Calculated properties

PbSi5Ge6 [P3m1], at 0.5 GPa
functional: HISS+SOC
D(E) averaged from about 0.4 eV below to about 0.4 eV above E_F: 0.105 states/eV per atom

monoclinic CrCu5 intermetallic [No. 8]
functional: BEEF-vdW
D(E) averaged from about 0.4 eV below to about 0.4 eV above E_F: 0.416 states/eV per atom
maximum spin magnetic moment on a single atom: 2.930 μ_B

orthorhombic FeGaSn intermetallic [No. 47]
functional: DFT-LDA
remark: not the ground state; doubtful
formation energy per atom: -0.05 eV per atom

21R-SiC
functional: GFN1-xTB (tight binding)
hole conductivity effective mass (directional harmonic mean): 0.885 m₀
expt.: SiC (α, hexagonal, P63mc): hole mass 1 m_e

tetragonal ordered Mo3Sn0.5Si0.5 [No. 123]
functional: rMS-RPBEl
D(E) averaged from about 0.2 eV below to about 0.2 eV above E_F: 0.796 states/eV per atom

trigonal W2TiSe4Te2 [No. 156]
functional: mBEEF
remark: doubtful: it includes the strain energy of another functional's geometry
formation energy per atom: -0.45 eV per atom

triclinic C6H16Al2Cl4N2 [No. 2], -1% uniaxial strain along [010]
functional: rVV10
strain energy per atom: 0.134 meV atom⁻¹
σ_uniaxial (tensile > 0): -0.159 GPa

inverse Heusler Mn2CoAl, +1.8% shear strain between [110] and [001]
functional: TASK
maximum spin magnetic moment on a single atom: 3.655 μ_B

trigonal ReZr2S2Se4 [No. 156]
functional: r2SCAN+rVV10
volume per atom: 23.6 Å3/atom

Rb2K2AgAuP2 [Pm]
functional: r2SCAN meta-GGA
volume per atom: 29.7 Å3/atom

orthorhombic SnZn4O5 (tin zinc oxide) [No. 71]
functional: DFT-LDA
D(E) averaged from about 0.2 eV below to about 0.2 eV above E_F: 0.062 states/eV per atom

monoclinic Au2CuSn4 intermetallic [No. 12], +1.5% biaxial strain in the (010) plane
functional: PET-OMat-S (machine-learned potential)
volume per atom: 23.8 Å3/atom

NbMo6 [R-3m], +2.4% biaxial strain in the (0001) plane
functional: MACE-MPA-0 (machine-learned potential)
strain energy per atom: 19.76 meV atom⁻¹
half-trace of the in-plane stress tensor (compression negative): 8.130 GPa

orthorhombic PtNiAg2Al6 intermetallic [No. 38]
functional: BEEF-vdW
remark: doubtful: it includes the strain energy of another functional's geometry
formation energy per atom: -0.24 eV per atom

Ti2GaN [P63/mmc], +0.8% uniaxial strain along [1-100]
functional: HISS+SOC
D(E) averaged from about 0.2 eV below to about 0.2 eV above E_F: 0.321 states/eV per atom

LuSe5 [Cmcm]
functional: rev-vdW-DF2
D(E) averaged from about 0.4 eV below to about 0.4 eV above E_F: 0.514 states/eV per atom

triclinic SrAg2SiTe3Se [No. 1]
functional: TASK
calculated bandgap energy: 0.66 eV

tetragonal MgZn2O3 (magnesium zinc oxide) [No. 119], +2% biaxial strain in the (110) plane, other dimensions held
functional: HSE06@PBE
calculated minimum vertical band gap: 3.084 eV
expt.: MgZn2O3 (alloy, P63mc): band gap 3.99 eV (film, optical transmission)

Ru7Al [Fm-3m], on the lattice of Co7Al
functional: DFT (PBEsol)
mean distance to the closest neighbouring atom: 2.475 Å
average nearest-neighbor distance at the 12-coordinate Ru site: 2.475 Å

orthorhombic ZnGeAs2 [No. 39]
functional: HSE06 hybrid DFT
remark: doubtful: it includes the strain energy of another functional's geometry
total-energy difference E − E(ordered I-42d): 30.14 meV atom⁻¹

tetragonal InMnRh2 intermetallic [No. 123]
functional: PBEsol+DMFT
max. long-lived d moment (PM state): 3.988 μ_B
max. instantaneous d moment: 4.088 μ_B

hexagonal Mg4IrPtAl2 intermetallic [No. 187], +2% biaxial strain in the (0001) plane
functional: HSE06 hybrid DFT
calculated bandgap energy: 0.00 eV

monoclinic In3Al3As4P2 [No. 8]
functional: r2SCAN-L
conduction-band effective mass: 0.12 m₀

trigonal MgMn3SSe3 [No. 156]
functional: HSE06 hybrid DFT
net magnetization: 1.87 μ_B/atom

Ti3C2Si [P63/mmc], at 6 GPa
functional: PET-OMat-S (machine-learned potential)
volume per atom: 11.7 Å3/atom
expt.: Ti3C2Si (P63/mmc) at ambient pressure: volume 12.06 Å³/atom (diffraction)

β-CeZnPO, +0.75% biaxial strain in the (10-10) plane
functional: DFT (PBEsol)
volume per atom: 17.1 Å3/atom

A-type Y2O3 [No. 164], -1.2% uniaxial strain along [1-100]
functional: r2SCAN meta-GGA
volume per atom: 13.5 Å3/atom
expt.: unstrained Y2O3 (Ia-3): volume 14.91 Å³/atom (diffraction)

tetragonal In2AlSb3 (indium aluminum antimonide) [No. 139]
functional: r2SCAN meta-GGA
volume per atom: 26.7 Å3/atom

cubic K2PdH6 (potassium palladium hydride) [No. 225]
functional: DFT-LDA
volume per atom: 13.7 Å3/atom

tetragonal HfPdAg intermetallic [No. 107]
functional: DFT (PBEsol)
remark: without LO-TO splitting
highest phonon wavenumber at q = 0 (without LO–TO splitting): 185 1/cm

orthorhombic BaSr3O3 (barium strontium oxide) [No. 44], +0.5% biaxial strain in the (001) plane
functional: MACE-MPA-0 (machine-learned potential)
strain energy per atom: 0.150 meV atom⁻¹
half-trace of the in-plane stress tensor (compression negative): 0.164 GPa

orthorhombic NbMoTe4 (niobium molybdenum telluride) [No. 38]
functional: HSE06 hybrid DFT
calculated bandgap energy: 0.00 eV